First-principles data

In2Ga2P3Bi (R3m) was studied in r²SCAN, where its theoretical band gap equals 0.0 eV. Within BLYP, hexagonal Mo2InC (P-6m2, No. 187) is found to have a theoretical band gap of 0.0 eV. Cu2ZnIn2Se4S (Cm) was studied in HSE, where its theoretical band gap equals 1.0 eV. monoclinic Al2In2PAsSb2 (Cm, No. 8) was studied in HISS, where its theoretical band gap equals 0.8 eV. tetragonal SrVNO2 (P4mm, No. 99) (constrained to the SrNbNO2 lattice) was studied in HSE, where its theoretical band gap equals 2.5 eV. Within HSE, rhombohedral BaZnS2 (R-3m, No. 166) is found to have a theoretical band gap of 3.7 eV. tetragonal CsLiPdH2 (I4mm, No. 107) was studied in HSE, where its theoretical band gap equals 0.5 eV. Within r2SCAN+D3(BJ)-ATM, Rb4HCl3 (Cmmm) is found to have a theoretical band gap of 4.1 eV. Within DD-r2SCANH, tetragonal silver indium telluride (I-42m, No. 121) (under biaxial strain of -0.5% in the (110) plane) is found to have a theoretical band gap of 1.9 eV. Experiment gives unstrained AgInTe2 (chalcopyrite, I-42d) a band gap of 0.96 eV. orthorhombic Mg2Zn2STe3 (Pmm2, No. 25) was studied in HSE, where its theoretical band gap equals 2.0 eV. Within LDA, orthorhombic SrLaAgSeTe2 (Cmcm, No. 63) is found to have a theoretical band gap of 1.1 eV. Within HSE, orthorhombic BaCaSe6 (Amm2, No. 38) is found to have a theoretical band gap of 1.0 eV. Within LDA, trigonal Hf2N2S (P-3m1, No. 164) (under 2 GPa pressure) is found to have a theoretical band gap of 0.7 eV. Ca2Ir (Fm-3m) was studied in r²SCAN, where its theoretical band gap equals 0.0 eV. Within r²SCAN, orthorhombic TiV2Ga3 (Cmmm, No. 65) (uniaxial [010] strain of -2.4%) is found to have a theoretical band gap of 0.0 eV. Within r²SCAN, B2 IrAl (biaxially strained by +2.25% in the (110) plane, cell otherwise fixed) is found to have a theoretical band gap of 0.0 eV. Within HSE, rhombohedral CsNdO2 (R-3m, No. 166) is found to have a theoretical band gap of 3.2 eV. rhombohedral In2Ga2PAs3 (R3m, No. 160) (under 1 GPa pressure) was studied in HSEsol, where its theoretical band gap equals 0.6 eV. In2Ga5P7 (R3m) was studied in LDA, where its theoretical band gap equals 0.8 eV. Within HSE06+D3(BJ), monoclinic Zr3Se2SH3Cl3 (Cm, No. 8) is found to have a theoretical band gap of 2.7 eV. orthorhombic TiNbCu3Al (Amm2, No. 38) was studied in HSE12s, where its theoretical band gap equals 0.0 eV. Within HISS, monoclinic Zn2GaAl (C2/m, No. 12) (under 12 GPa pressure) is found to have a theoretical band gap of 0.0 eV. monoclinic Tl2ZrCl4IBr (Cm, No. 8) (under biaxial strain of +1.5% in the (001) plane) was studied in HSE, where its theoretical band gap equals 3.5 eV. Within LDA, orthorhombic PtAu3 (Pmmm, No. 47) is found to have a theoretical band gap of 0.0 eV. AgCu8 (I4/mmm) (+2.4% biaxial strain in the (001) plane) was studied in HSEsol, where its theoretical band gap equals 0.0 eV. tetragonal potassium azide (P4/mmm, No. 123) was studied in TPSS, where its theoretical band gap equals 3.9 eV. hexagonal strontium selenide (P63/mmc, No. 194) was studied in HSE, where its theoretical band gap equals 3.3 eV. As measured, SrSe (Fm-3m) has a band gap of 3.81 eV (single crystal, optical spectra). Within B3PW91, monoclinic CuAl2Se3Br (Cm, No. 8) (constrained to the CuAl2Se3I lattice) is found to have a theoretical band gap of 2.6 eV. Within HSE, YGa2Ge2 (P-3m1) is found to have a theoretical band gap of 0.0 eV. Within MS-PBEl, Hf3Ti2In (Cmmm) (at 3 GPa) is found to have a theoretical band gap of 0.0 eV. Within HLE17, 3R-silver gallium oxide (under 2.5 GPa pressure) is found to have a theoretical band gap of 1.5 eV. In experiments on AgGaO2 (α, delafossite, R-3m) at ambient pressure, the band gap is 2.38 eV. Within HSE, ScZrSnN (P-6m2) (on the lattice of ScTiSnN) is found to have a theoretical band gap of 0.0 eV.